Computed values

ordered Al₁.₅Ga₀.₅O₃ (Pm, no. 6)
functional: PW91
remark: doubtful: it includes the strain energy of another functional's geometry
energy of mixing from Al2O3 and Ga2O3 in the R3m structure: -22.77 meV/atom

SrAu₅ (P6/mmm, no. 191)
functional: DFT (PBE)
volume: 21.9 Å³ per atom
observed: volume = 21.10 Å³/atom (diffraction)

CoNiGeSi (Pmc2₁, no. 26)
functional: MACE-MPA-0 (machine-learned potential)
volume: 12.7 Å³ per atom

NiSn (Pnma, no. 62), (001) surface, 8.7 Å thick film
functional: DFT (PBEsol)
work function: 4.20 eV

BaClBr (P4/nmm, no. 129), (100) surface, 4.9 Å thick film
functional: DFT (PBE)
computed smallest direct gap: 5.309 eV

TiSi2-type RuAl₂, cadmium at the aluminum position (CdAl), 1/16 substitution
functional: PET-OMat-S (machine-learned potential)
substitution energy: 1.86 eV

ordered Mg₀.₂₅Cd₀.₇₅S₀.₅Se₀.₅ (Cm, no. 8)
functional: PET-OMat-S (machine-learned potential)
remark: without LO-TO splitting
highest zone-center phonon frequency: 292 cm⁻¹

ordered Hf₀.₇₅Zr₀.₂₅Se₂ (C2/m, no. 12), 2D form, thickness of 2 layers
functional: PBE0@PBE
electron affinity: 4.39 eV

ZrSiTe (P4/nmm), sheet, 1 layer
functional: r2SCAN+D3(BJ)
cleavage energy: 0.51 J/m²

ordered Hf₀.₅Ti₀.₅N (P2/m, no. 10), neutral vacant nitrogen site (VN) (site 2 of 4), 24-atom supercell
functional: DFT (PBEsol)
density of states within about 0.4 eV of the Fermi level: 0.381 states/eV per atom

rock salt cadmium selenide, (001) surface, 14.2 Å thick film
functional: AM05
work function: 4.87 eV

MnSeO4 (Cmcm)
functional: CHGNet 0.3.0 (machine-learned potential)
volume: 13.9 Å³ per atom
observed: MnSeO4 (Pnma): volume = 13.39 Å³/atom (diffraction)

fluorite calcium fluoride, (111) surface, 15.7 Å thick film
functional: r2SCAN meta-GGA
mean distance to the nearest neighbour: 2.347 Å
distance between the film's outermost nuclei: 14.14 Å
shortest distance between two atoms: 2.338 Å

LaIn3 (Pm-3m), (111) surface, 8.1 Å film
functional: DFT (PBEsol)
work function: 3.58 eV

TiTaSiGe (Pmm2, no. 25), neutral vacant silicon site (VSi) (8-fold site), 32-atom simulation cell, with respect to the elemental phases
functional: DFT (PBEsol)
formation energy: 2.31 eV

BiSbSeTe₂ (C2/m, no. 12)
functional: PBE+D3(BJ)
mean spacing of the layers: 9.805 Å

scheelite-type silver perrhenate
functional: r2SCAN meta-GGA
volume: 13.9 Å³ per atom
observed: volume = 14.18 Å³/atom (297 K, diffraction)

TaMoC2 (P-6m2)
functional: PET-MAD-S 1.6 (machine-learned potential)
formation energy: -0.29 eV per atom

Fe₃Sn (Fm3̄m, no. 225), neutral iron on the tin site (FeSn), 32-atom supercell
functional: r2SCAN meta-GGA
density of states within about 0.4 eV of the Fermi level: 0.691 states/eV per atom
spin polarisation near the Fermi level: -50.55 %
net spin moment of the cell: 62.84 μB
largest spin moment on one atom: 2.843 μB

TiTaSi₄ (P2/c, no. 13), (010) surface, 8.6 Å thick film
functional: DFT (PBEsol)
surface energy: 2.54 J/m²

TiSiO4 (Pmn21), (100) surface, 7.1 Å film
functional: SevenNet-l3i5 (machine-learned potential)
surface energy: 1.59 J/m²

LaFeSi (P4/nmm), (100) surface, 4.0 Å film
functional: PET-OMat-S (machine-learned potential)
surface energy: 1.21 J/m²

Zr₄C₃N (R3̄m, no. 166)
functional: DFT (PBEsol)
density of states within about 0.4 eV of the Fermi level: 0.171 states/eV per atom

ZrTiS4 (P-3m1), neutral Zr vacancy, under +1% of biaxial strain in the (0001) plane, 24-atom cell, from the pure elements
functional: DFT-LDA
remark: doubtful: it includes the strain energy of another functional's geometry
formation energy: 9.27 eV